Computed values

compound & symmetry & system & observed & functional & remark & result \\
\hline
B2 RuAl & Pm-3m, no. 221 & biaxially strained by -1.5% in the (111) plane & unstrained RuAl (Pm-3m): volume = 13.39 Å³/atom (diffraction) & DFT (PBEsol) & - & volume 12.9 Å³/atom \\
Pd & - & - & shear modulus = 43 GPa (polycrystal, coarse-grained, fully dense), Young's modulus = 121 GPa (fcc, 293 K, dynamic), C11 = 226 GPa (fcc, single crystal, 298 K), C12 = 176.1 GPa (fcc) & DFT (r2SCAN) & - & density of states within about 0.2 eV of the Fermi level 2.076 states/eV per atom; mean Fermi velocity 2.880 10⁵ m/s; shear modulus (Hill average) 41.32 GPa; Young's modulus (Hill average) 115.4 GPa; elastic constant C11 216.8 GPa; elastic constant C12 170.9 GPa \\
TiTa2W2C5 & Imm2, no. 44 & - & - & DFT (r2SCAN) & - & density 13.06 g/cm³; mean distance to the nearest neighbour 2.186 Å; lattice constant a 3.109 Å; lattice constant b 4.392 Å; lattice constant c 15.59 Å; mean distance from the Ti site to its 6 nearest neighbours 2.191 Å \\
Fe13Co3 & P4/mmm, no. 123 & - & - & DFT (PBE) & - & energy of formation -0.03 eV/atom \\
Y2GeMoS8 & I-4m2, no. 119 & - & - & DFT (PBE) & doubtful: it includes the strain energy of another functional's geometry & energy of formation -1.01 eV/atom \\
In2Te5 & I4/m & - & - & DFT (PBE) & - & shear modulus (Hill average) 11.30 GPa; Young's modulus (Hill average) 26.32 GPa; elastic constant C11 28.96 GPa; elastic constant C12 -2.84 GPa; elastic constant C13 6.67 GPa \\
Rh5B4 & P63/mmc, no. 194 & uniaxial strain ∥ [11-20]: +1% & - & MACE-MPA-0 (machine-learned potential) & - & energy relative to the unstrained cell 0.516 meV/atom; uniaxial stress, positive in tension 1.520 GPa \\
InBC & P-6m2, no. 187 & - & - & DFT (r2SCAN) & - & mean Fermi velocity 7.294 10⁵ m/s \\
HfTiSnSiO8 & I-4m2, no. 119 & at p = 16 GPa & - & DFT (PBE) & - & mean electron mass 2.04 m_e \\
Sr2PbTi3O9 & P4/mmm, no. 123 & biaxially strained by +1% in the (001) plane & - & DFT (r2SCAN) & - & strain normal to the (001) plane -0.656 % \\
Hf2ZrTiO8 & C222, no. 21 & biaxially strained by +3.6% in the (001) plane & - & PET-OMAD-S (machine-learned potential) & - & volume 13.6 Å³/atom \\
Ru7Pt3 & Amm2, no. 38 & - & - & PET-MAD-S 1.6 (machine-learned potential) & without LO-TO splitting & top optical phonon 238 cm-1 \\